First-principles data

We ran r²SCAN+rVV10 on RaPb$_{5}$S$_{6}$ (C2/m, #12) and found that its theoretical band gap is 1.34 eV.
We ran HSE06 on Fr$_{2}$TlYCl$_{6}$ (Fm$\bar{3}$m, #225) and found that its theoretical band gap is 5.04 eV.
We ran r2SCAN on BaCaReN$_{3}$ (P6$_{3}$/mmc, #194) and found that its theoretical band gap is 2.50 eV.
When Nb2Co3Ru3 (Pmmm) is calculated with r2SCAN, the theoretical band gap is 0.00 eV.
We ran HSE06 on NiSc$_{2}$GeO$_{6}$ (R3, #146) and found that its theoretical band gap is 5.37 eV.
We ran HSE06 on Ca$_{2}$AgRuO$_{6}$ (R3, #146) and found that its theoretical band gap is 1.06 eV.
We ran HSE06 on Re$_{3}$S$_{4}$Br (P2$_{1}$/c, #14) and found that its theoretical band gap is 2.50 eV. In the lab, Re3S4Br (phase not stated) shows a band gap of 1.7 eV (probable indirect transition, photocurrent action spectrum).
When Be$_{2}$MnBr$_{6}$ (Ibam, #72) is calculated with HSE06, the theoretical band gap is 5.16 eV.
We ran r2SCAN on BaNiAgP (P4/nmm, #129) and found that its theoretical band gap is 0.00 eV.
When Rb$_{2}$LiEuBr$_{6}$ (Fm$\bar{3}$m, #225) is calculated with r²SCAN+rVV10, the theoretical band gap is 0.18 eV.
We ran HSE06 on Pb$_{2}$PtO$_{6}$ (Pnnm, #58) and found that its theoretical band gap is 0.96 eV.
When BaSrGaGeN (P2$_{1}$/m, #11) is calculated with HSE06, the theoretical band gap is 0.36 eV.
We ran HSE06 on AgCrHfS$_{4}$ (P2, #3) and found that its theoretical band gap is 1.92 eV.
We ran HSE06 on gamma-B and found that its theoretical band gap is 2.21 eV. When it is measured, the band gap is 2.1 eV (near-infrared and optical absorption edge).
We ran HSE06 on RaFe2OS2 (Pmmn) and found that its theoretical band gap is 2.97 eV.
We ran r2SCAN on LuLi3As2 (No. 164) and found that its theoretical band gap is 0.47 eV.